First-principles data

SnGeSeTe in Pmm2 was studied in revPBE (remark: doubtful: it includes the strain energy of another functional's geometry), where its formation enthalpy equals -0.2 eV per atom. Within PBEsol, orthorhombic Cs₂PtBr₃F₃ in Fmm2, no. 42 is found to have a formation enthalpy of -1.7 eV per atom. When Ag2Te (P21/c) is measured, the formation enthalpy is -37.2 kJ/mol (298 K). Within PBEsol, hessite (Ag₂Te) is found to have a formation enthalpy of 0.0 eV per atom. Within PBE, trigonal MgZn₇O₈ in P3m1, no. 156 (remark: doubtful: it includes the strain energy of another functional's geometry) is found to have a formation enthalpy of -1.6 eV per atom. As measured, SiC (phase not stated) has a formation enthalpy of -65.3 kJ/mol (298 K, marked uncertain). Within MACE-MPA-0 (machine-learned potential), 19H-SiC is found to have a formation enthalpy of -0.3 eV per atom. cubic PbVO₃ was studied in PBEsol, where its formation enthalpy equals -2.0 eV per atom. tetragonal TiGeO₄ in P-4m2, no. 115 was studied in r2SCAN (remark: doubtful: it includes the strain energy of another functional's geometry), where its formation enthalpy equals -2.4 eV per atom. Within r2SCAN, W2MoO9 in Cmmm is found to have a formation enthalpy of -2.2 eV per atom. In experiments on NaSn2 (C2/m), the formation enthalpy is -62.75 kJ/mol (298 K, acid solution calorimetry). tetragonal NaSn₂ in I4/mmm, no. 139 was studied in SevenNet-0 (machine-learned potential), where its formation enthalpy equals -0.2 eV per atom. trigonal ReTe₂ in P-3m1, no. 164 was studied in LDA (remark: doubtful: it includes the strain energy of another functional's geometry), where its formation enthalpy equals 0.3 eV per atom. AlNbO4 in P2/c was studied in PBE (remark: doubtful: it includes the strain energy of another functional's geometry), where its formation enthalpy equals -2.8 eV per atom. monoclinic InB₂N₂As in Cm, no. 8 was studied in PBE, where its formation enthalpy equals -0.1 eV per atom. Within LDA, tetragonal NaLiTe in P4/nmm, no. 129 is found to have a formation enthalpy of -1.0 eV per atom. Ga2PSb in R3m was studied in PBE, where its formation enthalpy equals -0.2 eV per atom. Within PET-OMAD-S+D3(BJ) (machine-learned potential), rhombohedral AlGaN₂ in R-3m, no. 166 is found to have a formation enthalpy of -0.9 eV per atom. cubic SnGe₇ in P-43m, no. 215 was studied in r2SCAN, where its formation enthalpy equals 0.0 eV per atom.